Simulation summary

Zr2HfO6 (space group Immm, #71) | revPBE | mean electron effective mass 0.82 m_e
Y4SbO4Cl (space group P2/m, #10) | MACE-MPA-0 (machine-learned potential) | shear modulus (Hill average) 34.59 GPa | Young's modulus (Hill average) 89.56 GPa | Poisson's ratio (Hill average) 0.295 | longitudinal speed of sound in a polycrystal 4.814 km/s | transverse speed of sound in a polycrystal 2.597 km/s | elastic Debye temperature 325.3 K
NaCr11O17 (space group R3m) | PBE+U | largest spin moment on one atom 3.580 μB
CsCl-type AlNi | r2SCAN | volume 11.8 Å³/atom; vs measured: volume 11.96 Å³/atom (diffraction)
Sr2CrHfO6 (space group Fm-3m) | SevenNet-0 (machine-learned potential) (remark: without LO-TO splitting) | highest zone-center phonon frequency 751 cm-1
bct In | optB88-vdW | volume 27.7 Å³/atom; vs measured: volume 26.02 Å³/atom (diffraction)
NiHfSi (space group F-43m, #216) | LDA | lowest optical phonon at the zone centre (negative if imaginary) 254.1 cm⁻¹
Ca2NH (space group P-3m1, #164), -1% axial strain in the [0001] direction | PBEsol | mean transverse strain 0.018 %